When In2GaAlSb4 [P3m1] is calculated with GGA-PBEsol (remark: without LO-TO splitting), the highest zone-center phonon frequency is 308 cm-1. We ran GGA-PBEsol on MgBeSn2As4 [I-4] and found that its elastic Debye temperature is 281.2 K. When CdZn7O8 [P3m1] is calculated with GGA-PBEsol, the formation energy is -1.39 eV/atom. When HfThCl8 [I-4m2] (+0.5% biaxial strain in the (110) plane) is calculated with HSE, the computed smallest direct gap is 4.705 eV. We ran GGA-PBEsol on Ta3C2As [P6_3/mmc] and found that its lowest optical phonon at the zone centre (negative if imaginary) is 59.25 cm⁻¹. When Y2Cu3Ga [Cm] is calculated with MACE-MPA-0 (machine-learned potential), the lowest optical phonon at the zone centre (negative if imaginary) is 73.69 cm⁻¹. When TaRh2Al [I4/mmm] is calculated with optPBE-vdW, the resistivity times mean free path, ρλ (in the basal plane) is 22.81 10⁻¹⁶ Ω m² and the resistivity times mean free path, ρλ (along c) is 12.16 10⁻¹⁶ Ω m². When Ag2In [Cmcm] (-1.5% biaxial strain in the (001) plane) is calculated with HSE, the computed band gap is 0.00 eV. When VCo [Cmmm] is calculated with r²SCAN, the volume is 11.4 Å³/atom. We ran MACE-MPA-0 (machine-learned potential) on Ga2O (gallium suboxide) [P6_3mc] (remark: without LO-TO splitting) and found that its highest zone-center phonon frequency is 455 cm-1. We ran GGA-PBEsol on SrScGa [P4/nmm] and found that its density is 4.046 g/cm³, its mean distance to the nearest neighbour is 2.924 Å, its lattice constant a is 4.798 Å, its lattice constant c is 7.213 Å and its mean distance from the Ga site to its 4 nearest neighbours is 2.789 Å. When AlBN2 [R3m] (at 1.5 GPa) is calculated with r²SCAN, the volume is 8.2 Å³/atom. We ran GGA-PBEsol on PbTe [P63/mmc] and found that its volume is 33.9 Å³/atom. Experimentally, PbTe (Fm-3m) has a volume of 33.36 Å³/atom (120 K, diffraction). We ran GGA-PBEsol on SrCoO6Br [P312] (+0.5% uniaxial strain along [0001]) and found that its lowest optical phonon at the zone centre (negative if imaginary) is 122.3 cm⁻¹. When CaMgPt2Al [I-4m2] is calculated with GGA-PBEsol (remark: without LO-TO splitting), the highest zone-center phonon frequency is 339 cm-1. We ran r²SCAN on Ga4AlAs5 [I-4] (remark: without LO-TO splitting) and found that its highest zone-center phonon frequency is 351 cm-1. When Ag2MnSiS3Se [Cm] is calculated with MACE-MPA-0 (machine-learned potential), the formation energy is -0.41 eV/atom. When ScInSb2S6 [R3m] is calculated with LAK (remark: doubtful: it includes the strain energy of another functional's geometry), the formation energy is -0.82 eV/atom. When Nowotny–Juza LiMgAs is calculated with DFT-LDA, the volume is 18.8 Å³/atom. When Ge4S7O [Cm] is calculated with r²SCAN+rVV10 (remark: doubtful: the cell and its end members may not have kept one structure), the energy of mixing from GeS2 and GeO2 in the P63mc structure is 79.82 meV/atom. We ran PBE0 on LiCaCoH6 [F-43m] (+1% biaxial strain in the (110) plane) and found that its computed band gap is 5.21 eV. We ran GW (G0W0@r²SCAN) on GaAl2Sb3 [I-4m2] (at 1.5 GPa) and found that its computed smallest direct gap is 1.567 eV. When In8As7Sb [P-4m2] is calculated with LAK, the computed smallest direct gap is 0.399 eV. We ran HSE on HgBe3S2Se2 [Pmm2] (+1.6% biaxial strain in the (001) plane, other dimensions held) and found that its computed smallest direct gap is 2.377 eV.